## Zr3Fe4Sb2 (No. 189), at 6 GPa
LAK results
density of states within about 0.2 eV of the Fermi level: 0.720 states/eV per atom

## tetragonal LaC2 (I4/mmm)
DFT-PBEsol results
density: 5.476 g/cm³
mean distance to the nearest neighbour: 1.736 Å
lattice constant a: 3.890 Å
lattice constant c: 6.528 Å
mean distance from the La site to its 10 nearest neighbours: 2.784 Å
experiment: density = 5290 kg/m³ (CaC2 type), a = 3.934, c = 6.572 Å (diffraction)

## PbSi3C2Ge2 (No. 156), at 6 GPa
rSCAN results
density of states within about 0.2 eV of the Fermi level: 0.173 states/eV per atom

## SnGe (No. 166)
LAK results
remark: doubtful
density of states within about 0.2 eV of the Fermi level: 0.011 states/eV per atom

## LaLuAl2O6 (R32), -1% uniaxial strain along [0001]
DFT-PBEsol results
mean electron effective mass: 1.60 electron masses

## A15 Cr3Pt (Pm-3n), started as Pm-3n
SevenNet-l3i5 (machine-learned potential) results
energy relative to the P63/mmc structure: -24.28 meV/atom

## TiIr3O8 (No. 65), -1% uniaxial strain along [001]
DFT-PBEsol results
remark: doubtful: the average over energy may be far from the value at the Fermi level itself, and can even change the other way
density of states within about 0.4 eV of the Fermi level: 0.405 states/eV per atom

## AlBiO4 (P63mc)
DFT-PBEsol results
volume: 25.8 Å³ per atom

## TiMoN2 (P-3m1)
DFT-PBE results
volume: 9.9 Å³ per atom

## SrAl2TiO6 (No. 155)
SevenNet-0+D3(BJ) (machine-learned potential) results
lowest optical phonon at the zone centre (negative if imaginary): -314.2 cm⁻¹

## SnSiGe2 (No. 156)
DFT-PBE results
remark: without LO-TO splitting
highest zone-center phonon frequency: 363 cm⁻¹

## TaNbN2 (No. 43)
MACE-MPA-0 (machine-learned potential) results
bulk modulus: 344 GPa

## Zr3O (No. 167), +1% uniaxial strain along [0001]
DFT-PBE results
remark: doubtful
density of states within about 0.2 eV of the Fermi level: 0.442 states/eV per atom

## CdI2-type HfS2, -2% uniaxial strain along [1-100]
PBE+D3(BJ) results
hole mass (harmonic mean over directions): 0.612 m_e
energy relative to the unstrained cell: 3.793 meV/atom
uniaxial stress, positive in tension: -2.817 GPa

## zircon (ZrSiO4), -3% uniaxial strain along [110]
PBE0@PBE results
theoretical band gap: 7.49 eV
experiment: unstrained ZrSiO4 (body-centred tetragonal, I41/amd): band gap = 6.5 eV (approximate experimental value)

## Ru4PdNi3Si4 (No. 6), -1% uniaxial strain along [010]
PET-OMat-S (machine-learned potential) results
volume: 12.6 Å³ per atom

## Li2AgHF2 (No. 164), +3% biaxial strain in the (0001) plane
PET-MAD-S 1.6 (machine-learned potential) results
energy relative to the unstrained cell: 6.496 meV/atom
mean in-plane stress, positive in tension: 3.250 GPa

## MgHg7O8 (P3m1)
DFT-r2SCAN results
theoretical band gap: 0.00 eV

## TaNbO5 (No. 11)
MACE-MPA-0 (machine-learned potential) results
formation energy: -2.88 eV per atom

## HfZr2Ni3Al3 (Amm2)
DFT-PBE results
density of states within about 0.2 eV of the Fermi level: 0.449 states/eV per atom

## InB2N3 (No. 42), on the lattice of GaB2N3
rVV10 results
theoretical smallest direct gap: 3.262 eV

## Al4P3As (Amm2)
DFT (LDA) results
hole mass (harmonic mean over directions): 0.301 m_e
shear modulus (Hill average): 45.41 GPa
Young's modulus (Hill average): 115.8 GPa
Poisson's ratio (Hill average): 0.275
Vickers hardness (empirical estimate): 6.856 GPa

## GaAl2BN4 (Pmm2)
DFT-r2SCAN results
hole mass (harmonic mean over directions): 0.713 m_e

## wurtzite InSb, +1.5% uniaxial strain along [1-100], other dimensions held
DFT-PBEsol results
theoretical band gap: 0.00 eV
experiment: unstrained InSb (zincblende, F-43m): band gap = 0.18 eV (298 K)

## GeO2 (No. 20), -1% biaxial strain in the (001) plane
DFT-PBE results
mean electron effective mass: 0.64 electron masses

## EuGeN2 (No. 156)
DFT-PBEsol results
formation energy: -0.45 eV per atom

## zinc-blende GaSb
MS2 results
volume: 28.5 Å³ per atom

## GaScAlInN4 (No. 8)
DFT-PBE results
volume: 10.7 Å³ per atom

## CoNi (R-3m)
DFT-PBEsol results
theoretical band gap: 0.00 eV

## BaGe2O5 (P-1)
rigid-ion Morse (force field) results
volume: 12.5 Å³ per atom

## GaAlBi2 (No. 156), -3% uniaxial strain along [0001]
DFT-PBEsol results
density of states within about 0.2 eV of the Fermi level: 0.054 states/eV per atom
energy relative to the unstrained cell: 7.118 meV/atom
uniaxial stress, positive in tension: -2.366 GPa

## Ti2IrPtSi4 (Pm)
DFT (LDA) results
volume: 13.8 Å³ per atom